We ran PBE+D3(BJ) on AgH4BiO4 (P2/m) and found that its mean atomic volume is 11 Å3/atom.

When Mn2GaAl2Ge (P4mm) is calculated with PET-OMat-S (machine-learned potential), the mean atomic volume is 15 Å3/atom.

We ran MACE-MPA-0 (machine-learned potential) on FeCoGa2 (P4/mmm) and found that its mean atomic volume is 12 Å3/atom.

We ran DFT (PBEsol) on LiCo2AlO4 (C2/m) and found that its mean atomic volume is 8 Å3/atom.

When Bi2RuFeO6 (R3) is calculated with PET-OMat-S (machine-learned potential), the mean atomic volume is 13 Å3/atom.

When InAlSb2 (P-4m2) is calculated with SevenNet-l3i5 (machine-learned potential), the mean atomic volume is 33 Å3/atom.

We ran PET-OMat-S (machine-learned potential) on TiRu3Al2 (P-3m1) and found that its mean atomic volume is 14 Å3/atom.

We ran DFT (PBE) on In10GaSn (C2) (+1.2% biaxial strain in the (001) plane) and found that its mean atomic volume is 27 Å3/atom.

When 19H-silicon carbide (-0.5% biaxial strain in the (10-10) plane) is calculated with DFT (PBE), the mean atomic volume is 10 Å3/atom. When unstrained SiC (P3m1) is measured, the volume is 10.34 Å³/atom (diffraction).

When Cu3In2GaO6 (C2/m) is calculated with DFT (PBE), the mean atomic volume is 13 Å3/atom.

We ran DFT-LDA on AlB2N3 (Cm) (at 6 GPa) and found that its mean atomic volume is 8 Å3/atom.

When Hf2CN (R-3m) is calculated with DFT-LDA, the mean atomic volume is 12 Å3/atom.

When W3Mo5N8 (P-6m2) (at 2 GPa) is calculated with PET-MAD-S 1.6 (machine-learned potential), the mean atomic volume is 10 Å3/atom.

We ran PET-OMat-S (machine-learned potential) on calcium ferrite (CaFe2O4) (I41/amd) (remark: doubtful: it relaxed to a cell whose proportions differ from the given one's by over 8%) and found that its mean atomic volume is 13 Å3/atom.

When tantalum pentoxide (Ta2O5) (Pmm2) is calculated with DFT (r2SCAN), the mean atomic volume is 12 Å3/atom. As measured, Ta2O5 (Pmmm) has a volume of 12.73 Å³/atom (diffraction).

When HfTiN2 (P4/mmm) is calculated with LAK, the mean atomic volume is 11 Å3/atom.

We ran DFT (PBE) on MgHfOs2C4 (P4mm) and found that its mean atomic volume is 12 Å3/atom.

When CdHgSTe (P4/mmm) (at 1.5 GPa) is calculated with DFT (r2SCAN), the mean atomic volume is 24 Å3/atom.

When thortveitite-type scandium disilicate is calculated with DFT (PBE), the mean atomic volume is 12 Å3/atom. Experimentally, it has a volume of 11.47 Å³/atom (diffraction).

When Ag2CuSn (Pmn21) (-1% biaxial strain in the (001) plane) is calculated with DFT (r2SCAN), the mean atomic volume is 17 Å3/atom.

We ran SevenNet-0 (machine-learned potential) on Pb4C3Ge (P-4m2) (+2% biaxial strain in the (001) plane) (remark: doubtful: it relaxed to a cell whose proportions differ from the given one's by over 8%) and found that its mean atomic volume is 23 Å3/atom.

When Cd5Se2Te3 (I-4m2) (at 2 GPa) is calculated with DFT (PBEsol), the mean atomic volume is 31 Å3/atom.

We ran DFT-LDA on copper gallium sulfide (CuGaS2) (R-3m) (+3% biaxial strain in the (0001) plane) and found that its mean atomic volume is 16 Å3/atom. In the lab, unstrained CuGaS2 (I-42d) shows a volume of 18.72 Å³/atom (diffraction).

We ran DFT (PBEsol) on Ni2Ag3Cu2Ga (Pmmm) (at 12 GPa) and found that its mean atomic volume is 13 Å3/atom.

When delafossite silver indium oxide (R-3m) is calculated with vdW-DF-cx, the mean atomic volume is 15 Å3/atom. In the lab, it shows a volume of 14.63 Å³/atom (diffraction).

When InGaO3 (R32) (-2.25% biaxial strain in the (10-10) plane) is calculated with DFT (PBE), the mean atomic volume is 11 Å3/atom. When unstrained InGaO3 (P63/mmc) is measured, the volume is 11.42 Å³/atom (diffraction).

We ran DFT (PBE) on GaBP2 (P-4m2) (at 15 GPa) and found that its mean atomic volume is 14 Å3/atom.

When anatase-type zirconia (I41/amd) is calculated with CHGNet 0.3.0 (machine-learned potential), the mean atomic volume is 15 Å3/atom. In experiments on ZrO2 (P21/c), the volume is 11.73 Å³/atom (298 K, diffraction).

We ran DFT (PBEsol) on CuAu-I ordered InGaAs2 (P-4m2) and found that its mean atomic volume is 26 Å3/atom.

We ran SevenNet-l3i5 (machine-learned potential) on chalcopyrite silver indium selenide (at 3 GPa) and found that its mean atomic volume is 27 Å3/atom. As measured, AgInSe2 (I-42d) at ambient pressure has a volume of 27.00 Å³/atom (diffraction).

We ran PET-MAD-S 1.6 (machine-learned potential) on TaNb3N4 (Pmm2) and found that its mean atomic volume is 11 Å3/atom.

When sodium ferrate (Na2FeO4) (Cmcm) (spins ferromagnetic) is calculated with DFT (PBE), the mean atomic volume is 14 Å3/atom.